Computed values

Within WC, CoPt2Cu [#123] is found to have a D(E) averaged from about 0.2 eV below to about 0.2 eV above E_F of 0.741 states/eV per atom, an average Fermi velocity of 4.269 10⁵ m/s, a degree of spin polarisation around E_F of -41.92 %, a largest on-site spin moment of 1.938 Bohr magnetons and a M_orb for the most magnetic atomic species of 0.070 Bohr magnetons. Within HSE06 hybrid DFT, SnSi2 [#53] (under uniaxial strain of +1% in the [010] direction) is found to have a calculated band gap of 0.00 eV. Within DFT (PBEsol), Ti6CrSb2 [Amm2] (at 12 GPa) is found to have a calculated band gap of 0.00 eV. Within DFT (PBEsol), LuInSn2 [#129] is found to have a cell volume per atom of 23.9 A^3/atom. Ge4SSeTe2 [#123] was studied in SevenNet-l3i5 (machine-learned potential) (remark: without LO-TO splitting), where its highest optical phonon frequency at Γ equals 182 1/cm. Na6CdSn2 [#12] ((100) in-plane biaxial strain of -1%) was studied in LAK, where its D(E) averaged from about 0.2 eV below to about 0.2 eV above E_F equals 0.086 states/eV per atom. ScInAl2N4 [#123] was studied in r2SCAN meta-GGA, where its effective mass of electrons equals 0.34 m_0. Within GFN1-xTB (tight binding), beta-trisilicon tetranitride (under uniaxial strain of -2.4% in the [0001] direction) is found to have a cell volume per atom of 11.2 A^3/atom. As measured, unstrained Si3N4 (P63/m) has a volume of 10.39 Å³/atom (150 K, diffraction). Within DFT (PBEsol), L12 trinickel aluminide is found to have a cell volume per atom of 10.9 A^3/atom. Within BEEF-vdW, CoPt6In [#123] (remark: not the ground state) is found to have a ΔE_f of -0.19 eV atom⁻¹. Ca4Sn2S3O5 [#6] ((001) in-plane biaxial strain of +0.5%) was studied in r2SCAN meta-GGA, where its calculated E_g (direct) equals 1.220 eV. Ru4IrPtNi2Al8 [#42] was studied in r2SCAN meta-GGA, where its cell parameter a equals 6.081 Å, its lattice parameter b equals 8.266 Å, its lattice constant c equals 16.61 Å, its crystal density equals 8.950 g/cc and its nearest-neighbor distance averaged over all atoms equals 2.530 Å. Sr3WO6 (tristrontium tungstate) [#225] (at 3 GPa) was studied in DFT (PBEsol), where its calculated band gap equals 2.86 eV. Ba2AuCuAs2 [#187] (at 2 GPa) was studied in DFT (PBEsol), where its calculated band gap equals 0.00 eV. Ti3Ru2Ir [#139] ((001) in-plane biaxial strain of +2.4%) was studied in vdW-DF-cx, where its D(E) averaged from about 0.4 eV below to about 0.4 eV above E_F equals 0.899 states/eV per atom. Within r2SCAN meta-GGA, Pb4Zr3O10 [#139] is found to have an effective mass of electrons of 0.42 m_0.